Calculated properties

1. Ti5Bi4 in I4/m: r2SCAN+rVV10 cell volume per atom 23.5 Å3/atom
2. monoclinic VO(SeO₃) in P2₁/c: r2SCAN+DMFT on the frontier bands at 600 K single-axis instantaneous local moment (frontier-band DMFT) 1 Bohr magnetons
3. orthorhombic BaSi in Cmcm: r2SCAN meta-GGA cell volume per atom 31.6 Å3/atom; vs experiment: volume = 30.97 Å³/atom (diffraction)
4. TaZn2Al in P4/mmm, compare: mixture: BEEF-vdW BEEF-vdW formation energy -0.148 eV atom⁻¹, BEEF-vdW ensemble standard deviation of the formation energy 0.042 eV atom⁻¹, ensemble uncertainty of the reaction energy for formation from the competing phases 27 meV/atom, ensemble fraction with E < E(competing-phase mixture) 7 %
5. ilmenite CdSnO₃ in R3̄: the RPA on the rivals' mixture (on r2SCAN's orbitals) energy relative to the competing phase assemblage in the random-phase approximation -2 meV/atom
6. orthorhombic Gd₃Os in Pnma, (010) surface: r2SCAN meta-GGA work function 2.68 eV
7. LiMgAlH6 in P321: HSE06 hybrid DFT computed direct band gap 4.76 eV
8. wurtzite-derived Zn₃MoN₄: the RPA on formation and cohesion (on r2SCAN's orbitals) cohesive energy in the random-phase approximation 3.82 eV atom⁻¹, RPA formation energy -0.22 eV atom⁻¹
9. trigonal Bi₃SeS₂ in P3̄m1, (0001) surface: r2SCAN+D4 surface formation energy 0.12 J m⁻²
10. Zr5Sn3B in P63/mcm, (10-10) surface: r2SCAN+rVV10 work function 4.40 eV
11. chalcopyrite AgGaS₂: AFQMC on cohesion (with the RPA's size correction) cohesive energy from auxiliary-field quantum Monte Carlo 3.622 eV atom⁻¹, ratio of the correlation contribution to the total cohesive energy 43 %
12. tetragonal CaCu₂Zn₉ in I4₁/amd, (110) surface: r2SCAN meta-GGA work function 3.81 eV
13. CuBe2GaSe4 in I-42m: r2SCAN meta-GGA compression modulus 75 GPa
14. cubic ordered CoGa₀.₅Al₀.₅ in Fm3̄m, (210) surface: r2SCAN meta-GGA work function 4.36 eV
15. monoclinic ordered CdSnSb₁.₅P₀.₅ in C2: r2SCAN+rVV10 (remark: the crystal is unstable) energy required to release solid cadmium 0.09 eV per Cd atom
16. orthorhombic ordered Mg₀.₅Cd₀.₅Te₀.₇₅Se₀.₂₅ in Cmm2, light: 638, lifetime: 1, gap: HSE06, bands: semilocal: a photovoltaic cell's simulation (drift-diffusion, with HSE06's gap and AMSET on r2SCAN's bands) optical-to-electrical conversion efficiency under 638 nm laser irradiation 0.00 %
17. AlSI in P21/c: diffusion Monte Carlo on cohesion (with LDA's fixed nodes, against r2SCAN) ΔE_coh (DMC − DFT) 0.04 eV atom⁻¹
18. Sc2CdH2 in I4/mmm: r2SCAN meta-GGA cell volume per atom 13.9 Å3/atom
19. monoclinic Ni₂V₄O₉ in Cc: r2SCAN+U+rVV10 compression modulus 218 GPa
20. cubic Sc₄C₃ in I4̄3d: r2SCAN+rVV10 cell volume per atom 13.2 Å3/atom
21. monoclinic Sc₄GaTe₃ in P2/c: r2SCAN meta-GGA G-modulus 39 GPa, E 97 GPa
22. cubic LiSiB in F4̄3m: the relaxation of a second structure type (r2SCAN) Eg(ZrBeSi-type) − Eg(original phase) at the DFT level -0.34 eV, volume difference of the ZrBeSi-type polymorph relative to the original structure 27.4 %
23. A15 Mo₃Ge in Pm3̄n: r2SCAN meta-GGA G-modulus 128 GPa, E 329 GPa
24. triclinic AsS₅Br in P1: r2SCAN+rVV10 mass density 2.81 g cm⁻³, energy above the convex hull of competing phases 31 meV/atom, cohesive energy per atom 2.95 eV atom⁻¹
25. tetragonal K₂ZnSiTe₄ in I4̄2m: r2SCAN meta-GGA cell volume per atom 32.2 Å3/atom
26. orthorhombic Ba₂Sc₂O₅ in Pbam: r2SCAN meta-GGA mass density 5.24 g cm⁻³, energy above the convex hull of competing phases 18 meV/atom, cohesive energy per atom 6.35 eV atom⁻¹
27. rhombohedral Li₆CuGa₂ in R3̄m, (011̄1) surface: r2SCAN meta-GGA surface formation energy 0.72 J m⁻²
28. tetragonal PtCrSbO₆ in P4₂nm: r2SCAN+U G-modulus 102 GPa, E 267 GPa
29. tetragonal Mg₂Co₅GeB₂ in P4/mbm: r2SCAN meta-GGA (remark: the magnetic order is undecided) total magnetic moment per atom 0.00 μ_B/atom
30. monoclinic Pt₂V₈O₁₅ in C2/c: r2SCAN meta-GGA total magnetic moment per atom 0.56 μ_B/atom
31. FeNiPt6 in P4/mmm: PBEsol+DMFT at 600 K with a fixed double counting, paramagnetic DMFT bandgap Eg in the PM phase 0.0 eV, largest equal-time local moment along one axis in DMFT 3.10 Bohr magnetons, long-time local moment from DMFT 2.96 Bohr magnetons
32. ZrNbCu in P4/nmm, (102) surface: r2SCAN meta-GGA surface formation energy 2.01 J m⁻²